DFT results

Formula, Symmetry, System, lab value, Theory, Calculated smallest valence-to-conduction band gap at the same k-point [eV]
BaCrO4, "I41/amd, no. 141", "(100) surface plane, film thickness 7.8 Å", bulk BaCrO4 (Pnma): optical gap = 2.63 eV (at an unstated temperature), HSE06, 4.322